Simulation summary

UIrAl (space group P-62m) / r²SCAN+rVV10 / formation energy per atom -0.75 eV/atom
CaHf4Se8 (space group #166) / r²SCAN+rVV10 / bulk elastic modulus 44 GPa
ZrTi3Ge2 (space group I4mm), (001) surface / BEEF-vdW, on RPBE's structures / OH adsorption energy (BEEF-vdW) -1.83 eV / BEEF-vdW chlorine adsorption energy E_ads -2.44 eV / difference in adsorption energies (Cl minus OH) at the BEEF-vdW level -0.61 eV
CaPtSb (space group Pnma) / r²SCAN+rVV10 / formation energy per atom -1.08 eV/atom
ZrNb2N (space group #129) / DFT (r2SCAN) / magnetic moment per atom 0.00 μ_B/atom
TiSn2O6 (space group #136) / DD-RSH-CAM with spin-orbit coupling / computed energy by which the lowest direct gap exceeds the band gap with the DD-RSH-CAM functional 0.00 eV
Ba4FePaO8 (space group #65) / DFT (r2SCAN) / magnetic moment per atom 0.00 μ_B/atom
Mg2MnIr5B2 (space group #127) / DFT (r2SCAN) / atomic volume 12.9 Å³/atom
CaWF6 (space group #166) / hybrid DFT (HSE06) (remark: the magnetic order is undecided) / maximum atomic magnetic moment μ_max 0.94 μ_B / magnetisation μ0M 0.15 T / E(lowest non-FM order) − E(FM) 0.0 meV per magnetic atom
AgAuO2 (space group #14), v(O)^{×} / DFT (r2SCAN) / total magnetic moment change ΔM upon vacancy formation 0.00 μ_B
CuMg2IrO6 (space group P21/c), (011) surface / DFT (r2SCAN) / surface energy γ 1.26 J m⁻²
Mg2Cd3Se5(010) slab (space group #36) / DFT (r2SCAN) / surface energy γ 0.39 J m⁻²
Na2ZnF4 (space group Pbam), ion: F, by: vacancy, directions: 1 / HSE06 (on a learned potential's structures, which DFT didn't relax again where its forces were small, with any size correction from that potential's own relaxations, and in HSE06's lattice) / HSE06 hybrid-functional diffusion barrier of fluorine vacancies along the easiest route 0.354 eV
Ga2O3 (gallium oxide) (space group #60) / DFT (r2SCAN) / shear modulus 108 GPa / Young's modulus of elasticity 281 GPa; vs measured: Ga2O3 (C2/m): shear modulus = 79.9 GPa (single crystal, resonant ultrasound spectroscopy), Young's modulus = 209.3 GPa (single crystal, resonant ultrasound spectroscopy)
Cu2FeGeSe4 (space group #121) / DFT (r2SCAN) / magnetic moment per atom 0.00 μ_B/atom
Zn2TeSe (space group I-42d) / DFT (r2SCAN) / shear modulus 28 GPa / Young's modulus of elasticity 71 GPa
Ga2GeTe (space group #122) / rev-vdW-DF2 / formation energy per atom -0.18 eV/atom
Mg8Sc15SbO32 (space group #166) / r²SCAN0 / computed band gap 4.13 eV
Zn6VO4(PO4)3 (space group #1), Os(V) / r²SCAN, against HSE06's band edges / defect donor level below the conduction band edge 2.19 eV / acceptor ionization energy 4.09 eV / energy separation between the deepest defect level and the nearest band edge 2.19 eV / photon energy ħω_max at the maximum of the defect emission band 1.36 eV / classical carrier capture barrier ΔEb 0.28 eV
Mg4ScAl3Cr4S16 (space group #10) / hybrid DFT (HSE06) / maximum atomic magnetic moment μ_max 2.85 μ_B / magnetisation μ0M 0.00 T / E(lowest non-FM order) − E(FM) -6 meV per magnetic atom
N-melilite (Y2Si3O3N4) / DFT (r2SCAN) / crystal density 4.30 g/cm³ / ΔE vs. competing phases 27 meV atom⁻¹ / cohesive energy per atom 6.48 eV/atom
Hf3BN2(101) slab (space group #71) / RPA, on RPBE's structures / E_ads^RPA(CO) -1.94 eV
CaIrSi2 (space group #63) / DFT (r2SCAN) / shear modulus 41 GPa / Young's modulus of elasticity 110 GPa
Zr3N (space group #167) / r²SCAN-L / computed band gap 0.00 eV
BiAuW2O8(11-1) slab (space group #12) / HSE06, as a correction to r²SCAN+rVV10 / E_vac − E_VBM (HSE06) 8.03 eV / HSE06 electron affinity 4.68 eV
TiIrGe(210) slab (space group #62) / DFT (r2SCAN) / ΔE_ads of undissociated H2O at the r²SCAN level -0.99 eV
In2TeSe4 (space group #1), no spin / DFT (r2SCAN) / crystal density 5.04 g/cm³ / cohesive energy per atom 2.88 eV/atom
Tl4Nb4O13 (space group Pmma), (100) surface / DFT (r2SCAN) / surface energy γ 0.73 J m⁻²
Sr8Zr7VO24 (space group #2) / r²SCAN0 / atomic volume 13.4 Å³/atom
MgZnTeSe (space group P3m1) / a fit to the RPA's screening (on r²SCAN's bands) / screening parameter μ 1.14 Å⁻¹
rhombohedral lithium niobate (space group #161) / DFT (r2SCAN) / crystal density 4.64 g/cm³ / ΔE vs. competing phases -27 meV atom⁻¹ / cohesive energy per atom 6.10 eV/atom; vs measured: density = 4.7 g/cm³ (single crystal, Li-deficient)
AgAsS2 (space group #148) / r²SCAN+rVV10 / magnetic moment per atom 0.00 μ_B/atom